## Ba3Tc2O9 [R-3m]
r2SCAN meta-GGA results
net magnetic moment μ: 0.14 μB per atom

## Zr2NbB6 [P6/mmm]
r2SCAN meta-GGA results
average interband dielectric loss factor ε″ over the 800–2500 nm band: 25

## C8H6Cl2O2 [P-1]
r2SCAN+rVV10 results
volume: 10.9 Å³ per atom
measured: volume = 11.51 Å³/atom (150 K, diffraction)

## trigonal Cs3Sn2GeBr9 [P-3m1]
r2SCAN+rVV10 shifted to the HSE06 gap results
refractive index n (λ → ∞): 2.59
optical dielectric constant: 6.69
index of refraction at 589 nm: 2.81
long-wavelength birefringence: 0.004
refractive-index anisotropy at 589 nm: 0.002
threshold energy for direct absorption of 1 per micrometer: 0.79 eV

## monoclinic C8H8Cd2N16 [P2_1/c]
r2SCAN + spin-orbit coupling results
spin-orbit-induced spin splitting in the valence band: 0.00 meV
linear spin-splitting coefficient for holes: 0.00 eV Å
spin splitting of the conduction band: 0.00 meV
SOC-induced spin-splitting parameter α (conduction band): 0.00 eV Å

## Sr7Ag2Au2 [Imm2]
r2SCAN meta-GGA results
mean Bader atomic volume of strontium: 26.0 Å3
mean Bader atomic volume of silver: 53.7 Å3
mean Bader atomic volume of gold: 54.3 Å3

## orthorhombic Na3AlSb2 [Ibam]
HSE06 hybrid DFT results
computed direct gap E_g^dir: 1.51 eV
computed band gap with SOC: 0.99 eV
computed minimum direct band gap with spin-orbit coupling: 1.40 eV

## HgAs2 [C2/m]
r2SCAN+rVV10 results
incompressibility: 39 GPa

## orthorhombic ScHf2NiCu2Al3 [Amm2]
r2SCAN meta-GGA results
computed band gap with SOC: 0.00 eV

## monoclinic LiUBrF4 [C2/m]
HSE06 hybrid DFT results
highest U on-site moment magnitude within atom-centered spheres: 1.63 μ_B

## Np2O5 [P2/c], 237Np Mössbauer spectrum
r2SCAN meta-GGA results
⟨δ⟩ relative to NpAl2: -28 mm/s

## monoclinic MnBO3 [P2_1/m]
HSE06 hybrid DFT results
computed band gap: 2.86 eV